Task: estimate the rVV10 result for ScVBr6 [P-31m] (-1% uniaxial strain along [1-100]).
Answer: unit-cell parameter a 6.482 Å, lattice parameter c 6.398 Å, calculated density 4.077 g/cm³, mean nearest-neighbour (NN) spacing 2.586 Å, minimum first-shell distance around V 2.574 Å and largest V–ligand distance in the first coordination shell 2.576 Å

Task: estimate the r2SCAN result for rock-salt SnTe [Fm-3m].
Answer: ΔH<sub>f</sub> -0.26 eV/atom
Experiment gives SnTe (Fm-3m) a formation enthalpy of -61.9 kJ/mol (298.15 K).

Task: estimate the TASK result for B<sub>3</sub>Sb<sub>2</sub>As [Imm2] ((001)-plane biaxial strain: -0.75%).
Answer: orientationally averaged effective hole mass (harmonic average) 0.186 mₑ

Task: estimate the PBE result for rock-salt ZrN.
Answer: atomic volume 12.0 A^3/atom
Experiment gives ZrN (Fm-3m) a volume of 11.99 Å³/atom (diffraction).

Q: What does PBE give for Ru<sub>5</sub>Mo [P-3m1] (cell parameters taken from Ru<sub>5</sub>Co)?
A: The electronic density of states near the Fermi level (within about 0.4 eV) is 0.868 states/eV per atom.

Task: estimate the PBE result for BiLaO<sub>3</sub> [R3c].
Answer: calculated density 7.442 g/cm³, mean nearest-neighbour (NN) spacing 2.290 Å, unit-cell parameter a 6.310 Å, lattice parameter c 15.37 Å and ⟨d<sub>NN</sub>⟩ (La site, 6-fold coordination) 2.458 Å

Q: What does HSE06@PBE give for β-NaS?
A: The calculated band gap is 2.35 eV.

Q: What does PBE give for anduoite (RuAs<sub>2</sub>) (+0.75% axial strain in the [010] direction) (remark: without LO-TO splitting)?
A: The highest phonon wavenumber at q = 0 (without LO–TO splitting) is 289 cm⁻¹.

Q: What does LDA give for wilkmanite (Ni<sub>3</sub>Se<sub>4</sub>) ((010)-plane biaxial strain: +1.5%)?
A: The electronic density of states near the Fermi level (within about 0.2 eV) is 0.603 states/eV per atom.

Task: estimate the PBE result for Mo3 Re1 S4 Se4 [Pm, monoclinic] ((001) plane strained biaxially by +2.4%).
Answer: electronic density of states near the Fermi level (within about 0.4 eV) 0.288 states/eV per atom

Q: What does MACE-MPA-0 (machine-learned potential) give for CsCl-type RhIn [Pm-3m]?
A: The polycrystalline shear modulus in the Voigt-Reuss-Hill approximation is 46.77 GPa, the E<sub>Hill</sub> is 126.5 GPa, the elastic tensor component C<sub>11</sub> is 172.8 GPa, the elastic tensor component C<sub>12</sub> is 127.2 GPa, the elastic tensor component C<sub>44</sub> is 75.26 GPa and the ν (Hill average) is 0.352.

Q: What does PBE give for Na4IrO4 [I4/m]?
A: The lowest zone-center optical phonon frequency (negative if imaginary) is 158.8 cm⁻¹.

Task: estimate the PBE result for LiNbO<sub>2</sub>S [Cc].
Answer: atomic volume 14.6 A^3/atom

Q: What does PBE give for layered perovskite Sr<sub>2</sub>RuO<sub>4</sub> [I4/mmm] (+2% strain along the [100] axis, no transverse cell relaxation)?
A: The magnetization M is 0.08 μ_B/atom.

Q: What does r2SCAN give for Sr<sub>2</sub>HfSnO<sub>6</sub> [Fm-3m]?
A: The ε(0) is 59.8.

Task: estimate the PBE result for rutile GeO<sub>2</sub> [P4<sub>2</sub>/mnm] (remark: doubtful).
Answer: ΔE (vs. P3221 phase) -31.98 meV/atom

Task: estimate the r2SCAN+D3(BJ) result for Sc3InN4 [R-3m].
Answer: relative permittivity ε<sub>r</sub> (electronic contribution, averaged over directions) 8.653 and isotropically averaged refractive index n(λ → ∞) 2.942

Task: estimate the PBEsol result for δ-MoN [P6<sub>3</sub>mc] ((0001)-plane biaxial strain: -2%).
Answer: atomic volume 9.5 A^3/atom
When unstrained MoN (P63mc) is measured, the volume is 10.01 Å³/atom (diffraction).

Q: What does AM05 give for LaMnSi<sub>2</sub> [Cmcm] ((100)-plane biaxial strain: -3%)?
A: The calculated band gap is 0.00 eV.

Task: estimate the r2SCAN result for fluorite-type CoSi<sub>2</sub> [Fm-3m] (+0.5% axial strain in the [111] direction).
Answer: electronic density of states near the Fermi level (within about 0.2 eV) 0.320 states/eV per atom, average Fermi velocity 7.917 10⁵ m/s, energy difference ΔE with respect to the unstrained lattice 0.262 meV/atom and σ<sub>uniaxial</sub> (tensile > 0) 1.286 GPa

Q: What does r2SCAN give for CrTaC<sub>2</sub> [R-3m] (ferromagnetic)?
A: The magnetization M is 0.59 μ_B/atom.

Q: What does PBE give for ZrSi<sub>2</sub>N<sub>4</sub> [Pm]?
A: The atomic volume is 12.4 A^3/atom.

Q: What does PBE0@PBE give for MgSn<sub>2</sub>O<sub>5</sub> [Cmcm] (+2% axial strain in the [010] direction)?
A: The calculated lowest direct bandgap is 4.302 eV.

Task: estimate the PBEsol result for Ni<sub>9</sub>Pt<sub>2</sub>Co [P4/mmm].
Answer: magnetization M 0.70 μ_B/atom